First-principles data

Within DD-r²SCANH, LiRhS₂ (space group P3̄m1) is found to have a theoretical band gap of 1.5 eV. strontium diphosphate (space group C2/m) was studied in TASK, where its theoretical band gap equals 7.9 eV. Measurements on GaP (wurtzite, P63mc) find a band gap of 2.13 eV (nanostructure, 4 K). wurtzite gallium(III) phosphide (space group P6₃mc) (+1.5% biaxial strain in the (10-10) plane) was studied in M06-SX, where its theoretical smallest valence-to-conduction band gap at the same k-point equals 2.278 eV. Within MACE-MPA-0 (machine-learned potential), Ga₂Al₃P₃As₂ (space group R3m) is found to have a mean atomic volume of 22 Å³/atom.